Computed values

When monoclinic C$_6$H$_7$NO$_3$ (space group P2$_1$/m) is calculated with HSE06+D3, the lattice parameter a is 5.809 angstrom, the b is 6.301 angstrom, the lattice parameter c is 8.725 angstrom, the mass density is 1.470 g/cc, the average nearest-neighbor distance is 1.172 angstrom and the conventional-cell β is 93.09 deg.

We ran r2SCAN on cubic W$_4$Ta$_3$Mo$_9$ (space group Pm-3m) (+0.8% biaxial strain in the (110) plane) and found that its atomic volume is 16 A^3/atom.

When rhombohedral Mg$_4$RhNi$_2$Ag (space group R-3m) is calculated with r2SCAN, the lattice parameter a is 4.386 angstrom, the lattice parameter c is 21.54 angstrom, the mass density is 5.907 g/cc and the average nearest-neighbor distance is 2.630 angstrom.

We ran r²SCAN+rVV10 on hexagonal germanium selenide (remark: doubtful: the gap is so narrow that the bands may be crossed or inverted) and found that its theoretical minimum direct energy gap is 0.285 eV. Experimentally, GeSe (Pnma) has a smallest direct gap of 1.15 eV (single crystal, room-temperature absorption).

We ran PET-OMat-S+D3(BJ) (machine-learned potential) on monoclinic C$_8$H$_8$BrNO$_2$ (space group P2$_1$) (+2.25% shear strain between [100] and [010]) and found that its ΔE vs. the undeformed cell is 0.017 meV per atom and its stress in shear is 0.130 GPa.

When tetragonal La$_2$Pt$_4$Al$_3$Si (space group P-4m2) is calculated with PBEsol, the DOS near E$_F$ (about ±0.2 eV) is 0.585 states/eV per atom.

We ran r²SCAN+SOC on MgY2 (space group I4/mmm) (+2.25% biaxial strain in the (100) plane) and found that its theoretical band gap is 0.0 eV.

When trigonal SrSbAsO$_6$ (space group P312) is calculated with SevenNet-l3i5 (machine-learned potential), the atomic volume is 14 A^3/atom.

We ran LDA+U on KLaTi2O6 (space group Fm-3m) and found that its G$_H$ is 119.3 GPa, its E$_{Hill}$ is 299.7 GPa, its energy per atom referenced to the Amm2 structure is 54.87 meV per atom, its Poisson's ratio (Hill) is 0.256 and its isotropic aggregate V$_P$ is 8.261 km/s.

We ran rev-vdW-DF2 on orthorhombic PbSiO$_3$ (lead metasilicate) (space group Pmmn) and found that its atomic volume is 14 A^3/atom. Experimentally, PbSiO3 (P2/c) has a volume of 14.93 Å³/atom (diffraction).

We ran HSE06 on tetragonal Sc$_2$AuIn$_8$ (space group P4/mmm) and found that its DOS near E$_F$ (about ±0.4 eV) is 0.363 states/eV per atom.

We ran PBEsol on Cr2InC (space group P63/mmc) and found that its theoretical band gap is 0.0 eV.